Simulation summary

WPtS2Se2 in C2/m, at 2 GPa by LDA -> DOS within ~0.2 eV of EF 0.456 states/eV per atom
K3SI in R3 by r²SCAN+D4 -> ΘD (elastic) 151.7 K
Mg2GeSiN4 in P21, No. 4, -1% (010) biaxial strain by PBEsol -> electron band mass 0.31 m_0
AlRuO3 in Pm-3m by MACE-MPA-0 (machine-learned potential) (remark: not the ground state; without LO-TO splitting) -> highest optical phonon frequency at Γ 755 cm-1
B2 YZn, +2% (111) biaxial strain by PET-MAD-S 1.6 (machine-learned potential) -> V/N 23 Å³ per atom; vs measured: unstrained YZn (Pm-3m): volume 22.56 Å³/atom (diffraction)
Sc2TaNbO8 in P2, No. 3, uniaxial [001] strain of -2.25%, laterally clamped by r²SCAN -> average nearest-neighbour interatomic distance 1.939 Å, shortest O–neighbor distance in the first coordination shell 1.871 Å, maximum first-shell O–neighbour separation r_max 2.196 Å
BaCdAsF in P4/nmm, No. 129, [001] axis strained uniaxially by +3% by LDA -> harmonic mean of the directional hole effective masses 0.321 m_0
GaAl3N4 in P3m1, No. 156 by PBE -> lowest optical-branch frequency at the BZ center (negative for an imaginary mode) 131.1 cm-1, mean clamped-ion dielectric constant 4.839